Simulation summary

- Mo4S7Se (space group Cm, no. 8): LDA (remark: doubtful: it includes the strain energy of another functional's geometry) E_form -1.0 eV atom⁻¹
- Pb2SbAsO4I2 (space group Amm2, no. 38): r2SCAN E_form -1.2 eV atom⁻¹
- MgZn2O3 (space group Immm, no. 71): r2SCAN E_form -2.0 eV atom⁻¹
- CdTlAs3O6 (space group R3, no. 146): HSE06 E_form -1.1 eV atom⁻¹
- InGa3NP2As (space group Pmm2, no. 25): PBEsol E_form -0.3 eV atom⁻¹
- Na2BeS2 (space group Ibam, no. 72): optB88-vdW (remark: doubtful: it includes the strain energy of another functional's geometry) E_form -1.3 eV atom⁻¹
- K4Ca4BiAs3 (space group I4mm, no. 107): r2SCAN+SOC (remark: doubtful: it includes the strain energy of another functional's geometry) E_form -1.0 eV atom⁻¹
- Mg3CdS4 (space group R-3m, no. 166): PBEsol E_form -1.3 eV atom⁻¹
- In2NbVO8 (space group P2, no. 3): PBEsol E_form -2.2 eV atom⁻¹
- Y4ZnSi3 (space group P4/mmm): PBEsol E_form -0.5 eV atom⁻¹
- Na2KPO4 (space group I-42m, no. 121): RPA@r2SCAN E_form -2.4 eV atom⁻¹
- KSi (space group P3m1): MACE-MPA-0 (machine-learned potential) (remark: doubtful: it includes the strain energy of another functional's geometry) E_form 0.1 eV atom⁻¹
- Ce3Tl3Se2STe3 (space group Cm, no. 8): PBEsol E_form -1.1 eV atom⁻¹
- CaMoO4 (space group P21/c, no. 14): r2SCAN E_form -2.6 eV atom⁻¹ [expt.: CaMoO4 (I41/a): formation enthalpy -2.668 eV/atom (298.15 K, solution calorimetry and solubility)]
- GaAuBi2 (space group R3m, no. 160): SevenNet-l3i5 (machine-learned potential) E_form 0.1 eV atom⁻¹
- V6Cu3Ag (space group Amm2, no. 38): r2SCAN E_form 0.1 eV atom⁻¹